tetragonal SnSi$_2$ [I$\bar{4}$m2, #119]
functional: MACE-MPA-0 (machine-learned potential)
cell volume per atom: 25.0 Å³ per atom

CdZnS2 [P-4m2], +2% uniaxial strain along [110]
functional: PET-OMat-S (machine-learned potential)
cell volume per atom: 23.1 Å³ per atom

hexagonal ScTaC$_2$ [P6$_3$/mmc, #194], biaxial ε$_∥$ = -0.5%, (11$\bar{2}$0) plane
functional: GGA-PBE
lattice parameter along the a axis: 3.217 angstrom
c lattice constant: 10.39 angstrom
ρ: 8.874 g/cm3
mean nearest-neighbour (NN) spacing: 2.246 angstrom
distance from scandium to the closest atom in its first coordination shell: 2.304 angstrom
longest center-to-vertex distance in the Sc coordination polyhedron: 2.311 angstrom

tetragonal NdZn$_2$Si$_2$ [I4/mmm, #139]
functional: SevenNet-l3i5 (machine-learned potential)
cell volume per atom: 18.5 Å³ per atom

Cu2HgSiSe4 [I-4], at 2 GPa
functional: PBE+D3(BJ)
computed direct gap E$_g$,dir: 0.242 eV

tetragonal FePt$_2$Ni$_9$ [P4/mmm, #123]
functional: GGA-PBE
cell volume per atom: 11.8 Å³ per atom

WTe$_2$, 2D form
functional: GGA-PBE
ionization energy: 4.69 eV

tetragonal Zn$_2$GeO$_4$ [I$\bar{4}$2d, #122], same cell size and shape as Zn$_2$SiO$_4$
functional: HSE06@PBE
computed direct gap E$_g$,dir: 4.058 eV
measured: unstrained Zn2GeO4 (willemite, R-3): band gap 4.6 eV

L12 NbRu$_3$, 10 GPa
functional: GGA-PBEsol
lattice parameter along the a axis: 3.807 angstrom
ρ: 11.92 g/cm3
mean nearest-neighbour (NN) spacing: 2.692 angstrom
distance from ruthenium to the closest atom in its first coordination shell: 2.692 angstrom
longest center-to-vertex distance in the Ru coordination polyhedron: 2.692 angstrom
ΔV/V: -3.127 %

tetragonal Zr$_3$Ti$_2$O$_{10}$ [I4/mmm, #139]
functional: r²SCAN+rVV10
reciprocal of the direction-averaged inverse hole effective mass: 0.649 m_e

hexagonal Pd$_4$GePb [P$\bar{6}$m2, #187]
functional: SevenNet-l3i5 (machine-learned potential)
bulk modulus: 135 GPa

hexagonal Co$_6$TiSiGe$_5$ [P6mm, #183], 10 GPa
functional: GGA-PBEsol
net spin moment: 0.03 μB/atom

cubic Au$_3$Mg [Pm$\bar{3}$m, #221]
functional: GGA-PBEsol
lattice parameter along the a axis: 4.075 angstrom
ρ: 15.10 g/cm3
mean nearest-neighbour (NN) spacing: 2.881 angstrom

Ti4Si3Ge [P2/m], +1% biaxial strain in the (001) plane
functional: GGA-PBEsol
N(E) within ~0.2 eV of E$_F$: 0.546 states/eV per atom

rhombohedral CdSnS$_3$ [R32, #155], +4.5% [0001]/[11$\bar{2}$0] shear strain
functional: DFT-LDA
remark: doubtful: the k-mesh, or the interpolation on it, may be too coarse
N(E) within ~0.2 eV of E$_F$: 0.023 states/eV per atom

orthorhombic Si$_2$CGe [Pmn2$_1$, #31], biaxial ε$_∥$ = -2.25%, (001) plane
functional: PET-OMAD-S (machine-learned potential)
energy relative to the unstrained structure: 10.21 meV/atom
half-trace of the in-plane stress tensor (compression negative): -5.079 GPa

orthorhombic NbTi$_3$Si$_4$ [Pmmm, #47]
functional: GGA-PBEsol
cell volume per atom: 14.5 Å³ per atom

orthorhombic HfGe$_2$SiO$_8$ [Immm, #71]
functional: PET-MAD-S 1.6 (machine-learned potential)
G$_H$: 131.5 GPa
Hill-averaged Young's modulus: 332.1 GPa

trigonal AgCoCuBi [P3m1, #156]
functional: GGA-PBEsol
cell volume per atom: 17.5 Å³ per atom

TiNb2TaO8 [Pm], +1.6% biaxial strain in the (010) plane
functional: SevenNet-l3i5 (machine-learned potential)
energy relative to the unstrained structure: 5.473 meV/atom
half-trace of the in-plane stress tensor (compression negative): 4.559 GPa

Sn2SSe [R-3m], on the lattice of Pb2SSe
functional: GGA-PBE
lowest zone-centre optic mode frequency (negative when imaginary): -84.56 1/cm

LiAgS2 [Pnnm]
functional: WC
computed direct gap E$_g$,dir: 0.813 eV

tetragonal Sr$_2$PbSnO$_6$ [I4/m, #87]
functional: GGA-PBE
remark: doubtful
total (electronic + ionic) dielectric constant: 33.1

rock-salt TiC [Fm-3m], +1% uniaxial strain along [001]
functional: MACE-MPA-0 (machine-learned potential)
energy relative to the unstrained structure: 1.734 meV/atom
uniaxial normal stress (compression negative): 5.381 GPa

rhombohedral BiAlSb$_2$Te$_6$ [R3m, #160]
functional: r²SCAN+D3(BJ)
cell volume per atom: 31.8 Å³ per atom

tetragonal Ba$_2$BiTaO$_6$ [P4/mmm, #123]
functional: GGA-PBE
lattice parameter along the a axis: 4.326 angstrom
c lattice constant: 8.714 angstrom
ρ: 7.746 g/cm3
mean nearest-neighbour (NN) spacing: 2.271 angstrom

tetragonal Zn$_5$SSe$_4$ [I$\bar{4}$m2, #119]
functional: WC
computed band gap: 1.43 eV
measured: ZnS0.2Se0.8 (P63mc): band gap 2.84 eV (nanostructure, UV-vis absorption edge)

MnFeNi6 [P4/mmm], at 10 GPa
functional: GGA-PBEsol
net spin moment: 1.16 μB/atom

orthorhombic WAl [Cmmm, #65]
functional: r²SCAN
N(E) within ~0.2 eV of E$_F$: 0.414 states/eV per atom
average band velocity magnitude at E$_F$: 7.365 10⁵ m/s
G$_H$: 90.04 GPa
Hill-averaged Young's modulus: 236.5 GPa
isotropic Poisson ratio (VRH): 0.314
longitudinal wave velocity of the polycrystalline aggregate: 5.363 km/s

orthorhombic Ge$_2$ZrHfO$_6$ [Pmm2, #25]
functional: GGA-PBEsol
ρ: 6.228 g/cm3
mean nearest-neighbour (NN) spacing: 2.046 angstrom
lattice parameter along the a axis: 3.996 angstrom
b: 7.997 angstrom
c lattice constant: 4.263 angstrom
average distance from the Hf site to its first coordination shell: 1.919 angstrom

tetragonal WO$_3$ [P4/nmm, #129]
functional: GGA-PBE
lowest zone-centre optic mode frequency (negative when imaginary): -182.6 1/cm

alpha-PbO2-type MgH$_2$, biaxial ε$_∥$ = -1%, (001) plane
functional: GGA-PBE
remark: without LO-TO splitting
highest Γ-point phonon frequency: 1478 1/cm